First-principles data

compound; space group; system; experiment; functional; remark; result
C10H12O8; P-1; -; -; LDA; doubtful; hole mass (harmonic mean over directions) 5.512 m_e
NbMoCr2C2; Pm; -; -; SevenNet-l3i5 (machine-learned potential); without LO-TO splitting; highest zone-center phonon frequency 717 cm⁻¹
indium bismuthide; P-6m2; +1% axial strain in the [0001] direction; -; r²SCAN; -; "lattice constant a 3.394 Å; density 8.983 g/cm³; mean distance to the nearest neighbour 3.394 Å; shortest distance from In to its first shell of neighbours 3.394 Å; mean transverse strain -0.066 %"
MnGe; P6/mmm; spins alternating (0001) planes; "MnGe (B20, P213): saturation moment per atom 0.95 μB (in a saturating field, 5 K, approximate; field-induced technical saturation above about 13 T, helimagnet, magnetization curves)"; AM05; -; net magnetic moment 0.0 μB per atom
NaNCO; R3m; +2.4% (0001) biaxial strain; unstrained NaNCO (R3m): volume 13.93 Å³/atom (diffraction); PBEsol; -; volume 15 Å³ per atom
ReSnTeS2Se; Cm; +3% biaxial strain in the (010) plane; -; HISS; -; density of states within about 0.4 eV of the Fermi level 0.261 states/eV per atom
W2Ru5Ni; Amm2; -; -; PBEsol; -; volume 14 Å³ per atom
KRbMnF5; Pmmm; -; -; HSE06; -; net magnetic moment 0.5 μB per atom
ZnSnGeO5; C2/c; -; -; r²SCAN; -; mean distance from the Zn site to its 5 nearest neighbours 2.110 Å
NiCuAl2; P4/mmm; +1% (001) biaxial strain; -; r²SCAN; -; volume 12 Å³ per atom
In8AlGaAs10; Cm; +1% uniaxial strain along [010]; -; r²SCAN; -; volume 27 Å³ per atom
CsHgTlCl6; P312; -; -; PET-OMAD-S (machine-learned potential); -; formation energy -1.0 eV per atom
Zr2CrMnCo2; Cmcm; -; -; HISS; doubtful: it relaxed to a cell whose proportions differ from the given one's by over 8%; net magnetic moment 1.6 μB per atom
C5H5NSe3; P-1; -; -; LDA; -; hole mass (harmonic mean over directions) 2.401 m_e
Ga6AsSb5; Pmm2; -; -; r²SCAN; -; bulk modulus 57 GPa
HfTiCoIn; P4mm; -1% axial strain in the [110] direction; -; PBEsol+DMFT; -; "largest lasting moment of a d shell in the paramagnet 0.471 μB; largest instantaneous moment of a d shell 1.653 μB; mass enhancement of the quasiparticles 1.413"
pentafluorophenylsilver; Cmcm; shear strain of +2.25% between the [001] and [100] directions; -; GW (G0W0 from r2SCAN); -; computed smallest direct gap 5.486 eV
CrNiAl2; P4/mmm; -; -; MS0; -; volume 13 Å³ per atom
UPt2In; I4/mmm; +1% (001) biaxial strain; -; r²SCAN; doubtful; volume 20 Å³ per atom
InSnCrF6; P3; -; -; N12; -; net magnetic moment 0.3 μB per atom
SrPtSbAs; P-1; -; -; PBEsol; -; "density of states within about 0.4 eV of the Fermi level 0.349 states/eV per atom; energy relative to the Amm2 order -8.390 meV/atom"
CoNi3Cu4; P4mm; -; -; PBEsol; -; volume 11 Å³ per atom
scandium bismuthide; Pm-3m; -; -; MACE-MPA-0 (machine-learned potential); -; volume 26 Å³ per atom
MgScPt4Ge2; Amm2; -; -; PET-OMAD-S (machine-learned potential); -; volume 16 Å³ per atom
Ca8Co; Fm-3m; +1.5% axial strain in the [110] direction; -; HSE12s; -; "energy relative to the unstrained cell 0.847 meV/atom; uniaxial stress, positive in tension 0.422 GPa"
vanadium(III) bromide; C2/m; -; -; r2SCAN+D3(BJ); -; mean distance from the Br site to its 2 nearest neighbours 2.537 Å
Zr3W2; I4/mmm; -; -; HSE06; -; lowest optical phonon at the zone centre (negative if imaginary) 64.33 cm⁻¹
C10H22MnN4O16P4; P-1; under 7.5 GPa; -; rev-vdW-DF2+U; -; largest spin moment on one atom 4.645 μB
Ni4AgAl3; P4/mmm; -; -; BLYP; doubtful: it includes the strain energy of another functional's geometry; formation energy -0.4 eV per atom
cubic Ba2BiTaO6; Fm-3m; at 5 GPa; -; r²SCAN; -; hole mass (harmonic mean over directions) 0.350 m_e
C6H6BIO2; P-1; -; -; PBEsol+D3; doubtful; hole mass (harmonic mean over directions) 4.591 m_e
PbTiGeO5; C2/c; under 4 GPa; -; HSE06; -; "computed smallest direct gap 3.026 eV; median energy of the optical transitions 7.792 eV"